[DFT (PBE)] Sm6Co6As17 (space group I-43m): lattice parameter a = 10.50 Å
[DFT (PBEsol)] Cs2SbCl6 (space group I41/amd), -4.5% (100) biaxial strain, out-of-plane dimension fixed: theoretical Eg = 0.00 eV
[MACE-MPA-0 (machine-learned potential)] LaRu2Ge2 (space group I4/mmm): min. optical phonon freq. at Γ (imag. as negative) = 71.22 1/cm
[DFT (PBEsol)] Pt3Zn3Bi2 (space group Pmm2): heat of formation = -0.08 eV atom⁻¹
[HSE06@PBE] Na3LiS4 (space group P-6m2), under uniaxial strain of -1% in the [0001] direction: theoretical Eg = 2.27 eV
[PBE+U] Mg2VAs2O9 (space group I4cm): lattice parameter a = 9.241 Å, length of lattice vector c = 9.681 Å
[PET-MAD-S 1.6 (machine-learned potential)] BaSr3Pb4 (space group Cm): atomic volume = 38.2 Å3/atom
[DFT (PBEsol)] KLiO (space group I4/mmm) (remark: doubtful): hole effective mass (harmonic mean over directions) = 3.734 m₀
[DFT (PBEsol)] corundum-type Mg4Ta2O9 (space group P-3c1), +3% biaxial strain in the (11-20) plane: atomic volume = 11.2 Å3/atom; vs experiment: unstrained Mg4Ta2O9 (P-3c1): volume 10.82 Å³/atom (diffraction)
[PBE+D3] stannic sulfide (space group Fd-3m): theoretical smallest direct gap = 1.232 eV; vs experiment: SnS2 (CdI2 type (C6), P-3m1): smallest direct gap 2.88 eV (direct transition, optical absorption)
[DFT (PBE)] In2GaAlAs4 (space group Pmm2), lattice parameters set to In2GaAlSb4 values: mean nearest-neighbor separation = 2.743 Å, average distance from the As site to its 4 nearest neighbors = 2.786 Å
[DFT (PBE)] BaCo8P4 (space group I4/m): heat of formation = -0.57 eV atom⁻¹
[DFT-LDA] Ga3PAsSb (space group P3m1): min. optical phonon freq. at Γ (imag. as negative) = 44.70 1/cm
[DFT (PBEsol)] cobalt monoaluminide (space group R-3m), FM: heat of formation = -0.25 eV atom⁻¹; vs experiment: CoAl (Pm-3m): formation enthalpy -110 kJ/mol (thermochemical measurement)
[DFT (PBE)] LaY5O9 (space group Cm), +0.8% (001) biaxial strain: electron effective mass = 1.13 m₀
[SevenNet-l3i5 (machine-learned potential)] La2ScO2 (space group I4/mmm): C44 = 14.00 GPa, isotropic Poisson ratio (VRH) = 0.277, polycrystalline longitudinal sound velocity = 3.694 km/s, aggregate shear-wave velocity VS = 2.051 km/s, Debye characteristic temperature from elastic data = 224.7 K